crystal	space group	system	functional	remark	result	experiment
CsAlTe2	Immm	at 8 GPa	DFT-PBEsol	-	calculated minimum vertical band gap 1.330 eV	-
ordered KBr0.8I0.2	C2/m	with the lattice vectors of Tl5Br4I	DD-PBE0	-	calculated minimum vertical band gap 6.550 eV	-
CaB4O7	Cmcm	(001) biaxial strain, ε = +2.4%	hybrid DFT (HSE06)	-	calculated minimum vertical band gap 8.695 eV	-
Ga3In3P2Sb4	Cm	-3% biaxial strain in the (001) plane	PBE0	-	calculated minimum vertical band gap 0.836 eV	-
La2O3	P-3m1	with the lattice vectors of Pu2O3	TM	-	calculated minimum vertical band gap 3.772 eV	La2O3 (C-form, Ia-3): optical gap = 5.6 eV (film, onset of strong absorption, UV absorption edge)
ordered Mg0.5Cd0.5Se	R3m	-	DFT-PBEsol	-	calculated minimum vertical band gap 1.125 eV	-
RuBi4Br2	I4/m	(110) biaxial strain, ε = +1%	rev-vdW-DF2	doubtful: the cells may differ in a second way, such as a distortion that only some of them made, so their differences needn't come from the stated change	calculated minimum vertical band gap 0.476 eV	-
LiCN	Pnma	+2.4% shear strain between [001] and [010]	hybrid DFT (HSE06)	-	calculated minimum vertical band gap 7.401 eV; strain-induced change in total energy 0.105 meV per atom; shear stress σ_s 0.088 GPa	-
Y2Si2O7	Fd-3m	-1% strain applied along the [110] axis	HSE12s	-	calculated minimum vertical band gap 7.170 eV	-
Cs2AuBi	Cmcm	(001) biaxial strain, ε = +1.5%	hybrid DFT (HSE06)	-	calculated minimum vertical band gap 1.281 eV; strain-induced change in total energy 1.384 meV per atom; half-trace of the in-plane stress tensor (compression negative) 0.317 GPa	-
Be3SeTe2	Cc	-	hybrid DFT (HSE06)	-	calculated minimum vertical band gap 3.109 eV	-
In4Hf2GeO12	P1	with the lattice vectors of In4Hf2SnO12	SCAN	-	calculated minimum vertical band gap 2.626 eV	-
SNF	P-421c	at 3 GPa	GW (G0W0@r2SCAN)	-	calculated minimum vertical band gap 6.079 eV; median optical transition energy E_med 11.68 eV	-
Cd5MgSTe5	Pmm2	-	DFT-PBEsol	-	calculated minimum vertical band gap 0.838 eV	-
ordered Zr0.5Ti0.5O2	P2/c	(010) biaxial strain, ε = -2%	DFT-PBEsol	-	calculated minimum vertical band gap 3.420 eV	unstrained Zr0.5Ti0.5O2 (alloy, Pbcn): band gap = 3.65 eV (diffuse reflectance at room temperature)
Pd2TeSeO6	Cm	+2% strain applied along the [010] axis	DFT (LDA)	-	calculated minimum vertical band gap 0.809 eV	-
chalcopyrite ZnGeAs2	I-42d	+2.4% uniaxial strain along [100]	r2SCAN0	-	calculated minimum vertical band gap 1.688 eV	unstrained ZnGeAs2 (chalcopyrite, I-42d): band gap = 1.16 eV
InBr	Cmcm	-	GW (G0W0@PBE)	-	calculated minimum vertical band gap 1.694 eV	smallest direct gap = 2.33 eV (2 K, polarised reflection)
Ca2PbI6	P-31m	-	DD-r2SCANH	-	calculated minimum vertical band gap 4.928 eV	-
Al2SeSCl2	Pm	+2.4% strain applied along the [010] axis	HSE06+D3	-	calculated minimum vertical band gap 4.572 eV; median optical transition energy E_med 8.837 eV; strain-induced change in total energy 3.269 meV per atom; σ (uniaxial, tension positive) 1.692 GPa	-
rhombohedral S	R-3	at 0.5 GPa	evGW0@r2SCAN	-	calculated minimum vertical band gap 4.179 eV	-
CFN	Imm2	-	DFT (LDA)	-	calculated minimum vertical band gap 6.687 eV	-
Be2CuInTe4	I-42m	-	DFT (LDA)	-	calculated minimum vertical band gap 1.196 eV	-
delafossite CuAlO2	R-3m	-1% uniaxial strain along [0001]	LAK	-	calculated minimum vertical band gap 3.070 eV	-
MgBi2O6	P-31m	-	HSE12	-	calculated minimum vertical band gap 2.521 eV	MgBi2O6 (P42/mnm): optical gap = 1.61 eV (diffuse reflectance)
CH7N7O4	Pc	-0.75% biaxial strain in the (001) plane	B3LYP	-	calculated minimum vertical band gap 4.139 eV	-
Sr2Ta2O7	Cmc21	-0.75% strain applied along the [010] axis	hybrid DFT (HSE06)	-	calculated minimum vertical band gap 4.428 eV	unstrained Sr2Ta2O7 (Cmcm): band gap = 4.5 eV
Cs2GeBr4	I4/mmm	-	hybrid DFT (HSE06)	-	calculated minimum vertical band gap 1.835 eV	-
C6I6	P21/c	-2.25% biaxial strain in the (001) plane, other dimensions held	HSE06+D3	-	calculated minimum vertical band gap 2.193 eV; hole effective mass m_h* harmonically averaged over directions 1.464 mₑ	-
SnZn4Se5	I-4m2	-	hybrid DFT (HSE06)	-	calculated minimum vertical band gap 1.710 eV	-
GeH3Br	Cmc21	-	HSEsol	-	calculated minimum vertical band gap 5.376 eV	-
CaV2O6	C2/m	-	B3LYP	-	calculated minimum vertical band gap 4.344 eV	-